Simulation summary

PET-OMat-S (machine-learned potential) run on orthorhombic GaIn2As3 [Imm2] (remark: without LO-TO splitting) finished: ω_max(Γ) = 233 1/cm
GGA-PBEsol run on rock salt ScS, +1.5% equibiaxial strain in (110), other strain components zero (remark: without LO-TO splitting) finished: ω_max(Γ) = 311 1/cm
GGA-PBEsol run on orthorhombic Zn2MgO3 [Imm2] (remark: without LO-TO splitting) finished: ω_max(Γ) = 540 1/cm
PET-OMat-S (machine-learned potential) run on h-MgO, -2.4% equibiaxial strain in (11-20), other strain components zero (remark: without LO-TO splitting) finished: ω_max(Γ) = 577 1/cm; vs experiment: unstrained MgO (rocksalt, Fm-3m): highest zone-centre phonon = 401 cm⁻¹ (powder, IR absorption)
PET-MAD-S 1.6 (machine-learned potential) run on hexagonal YLa [P-6m2], at 4 GPa (remark: without LO-TO splitting) finished: ω_max(Γ) = 113 1/cm
GGA-PBE run on YAlO3 [I4/mcm] (remark: without LO-TO splitting) finished: ω_max(Γ) = 766 1/cm
PET-OMat-S (machine-learned potential) run on tetragonal Al6WNb [P4/mmm], at 4 GPa (remark: without LO-TO splitting) finished: ω_max(Γ) = 386 1/cm
MACE-MPA-0 (machine-learned potential) run on monoclinic ordered Cd0.6Hg0.2Zn0.2Te [Cm] (remark: without LO-TO splitting) finished: ω_max(Γ) = 162 1/cm
GGA-PBEsol run on ZrO2 [P42/nmc], +1.2% biaxial strain in the (001) plane (remark: without LO-TO splitting) finished: ω_max(Γ) = 633 1/cm; vs experiment: unstrained ZrO2 (tetragonal, P42/nmc): highest zone-centre phonon = 648 cm⁻¹ (powder, Raman spectroscopy)
GGA-PBE run on ordered WSe1.5S0.5, ultrathin sheet (remark: without LO-TO splitting) finished: ω_max(Γ) = 385 1/cm
PET-OMAD-S (machine-learned potential) run on hexagonal YSi2, under biaxial strain of +3% in the (0001) plane (remark: without LO-TO splitting) finished: ω_max(Γ) = 349 1/cm
rev-vdW-DF2 run on rock-salt ZrN [Fm-3m], +0.75% uniaxial strain along [001] (remark: without LO-TO splitting) finished: ω_max(Γ) = 495 1/cm
PET-OMAD-S (machine-learned potential) run on rhombohedral AlScP2 [R-3m] (remark: without LO-TO splitting) finished: ω_max(Γ) = 322 1/cm
GGA-PBE run on trigonal PbSb2O6 [P-31m], at 6 GPa (remark: without LO-TO splitting) finished: ω_max(Γ) = 647 1/cm
SevenNet-l3i5 (machine-learned potential) run on rock salt HfC [Fm-3m] (remark: without LO-TO splitting) finished: ω_max(Γ) = 314 1/cm
PET-OMat-S (machine-learned potential) run on tetragonal ordered Cs0.5Rb0.5SnCl3 [P4/mmm] (remark: without LO-TO splitting) finished: ω_max(Γ) = 224 1/cm
SevenNet-l3i5+D3(BJ) (machine-learned potential) run on rock salt ZnO [Fm-3m], under uniaxial strain of +2% in the [110] direction, other dimensions fixed (remark: without LO-TO splitting) finished: ω_max(Γ) = 224 1/cm; vs experiment: ZnO (P63mc): highest zone-centre phonon = 552 cm⁻¹ (the silent B1 mode, at 10 K, by inelastic neutron scattering, on a single crystal)
GGA-PBE run on zinc-blende InP [F-43m], -1% uniaxial strain along [110] (remark: without LO-TO splitting) finished: ω_max(Γ) = 286 1/cm; vs experiment: unstrained InP (zinc blende, F-43m): highest zone-centre phonon = 305 cm⁻¹ (single crystal, 300 K, Raman scattering)
MACE-MPA-0 (machine-learned potential) run on Sr8Sb4OH2 [I4/mmm] (remark: without LO-TO splitting) finished: ω_max(Γ) = 927 1/cm
GGA-PBEsol run on monoclinic ordered Sc0.25Ga0.25Al0.5N [P2/m] (remark: without LO-TO splitting) finished: ω_max(Γ) = 715 1/cm
GGA-PBEsol run on rock salt LaAs [Fm-3m], -3% equibiaxial strain in (001), other strain components zero (remark: without LO-TO splitting) finished: ω_max(Γ) = 163 1/cm
GGA-PBEsol run on rhombohedral BiRbF6 [R-3] (remark: without LO-TO splitting) finished: ω_max(Γ) = 535 1/cm
PBEsol+D3(BJ) run on antifluorite Li2Te, +1.5% strain applied along the [001] axis (remark: without LO-TO splitting) finished: ω_max(Γ) = 353 1/cm
GGA-PBEsol run on HfZrO4 [I-4m2], on the lattice of HfTiO4 (remark: without LO-TO splitting) finished: ω_max(Γ) = 759 1/cm
MACE-MPA-0 (machine-learned potential) run on trigonal HfSiC2 [P3m1] (remark: without LO-TO splitting) finished: ω_max(Γ) = 746 1/cm
GGA-PBEsol run on trigonal GaYN2 [P3m1], under biaxial strain of -1.2% in the (0001) plane (remark: without LO-TO splitting) finished: ω_max(Γ) = 641 1/cm
MACE-MPA-0 (machine-learned potential) run on monoclinic InSc4Y3N8 [Pm] (remark: without LO-TO splitting) finished: ω_max(Γ) = 613 1/cm
r²SCAN run on hexagonal KAs4O6I [P6/mmm] (remark: without LO-TO splitting) finished: ω_max(Γ) = 784 1/cm
r²SCAN run on half-Heusler NbCoSb [F-43m], +2.4% biaxial strain in the (001) plane, other dimensions held (remark: without LO-TO splitting) finished: ω_max(Γ) = 206 1/cm
PET-MAD-S 1.6 (machine-learned potential) run on PbMg2Se3 [P-3m1] (remark: without LO-TO splitting) finished: ω_max(Γ) = 308 1/cm
GGA-PBE run on rhombohedral MgSrSeTe [R3m] (remark: without LO-TO splitting) finished: ω_max(Γ) = 227 1/cm
GGA-PBEsol run on rhombohedral Cu3NaO2 [R-3m] (remark: without LO-TO splitting) finished: ω_max(Γ) = 663 1/cm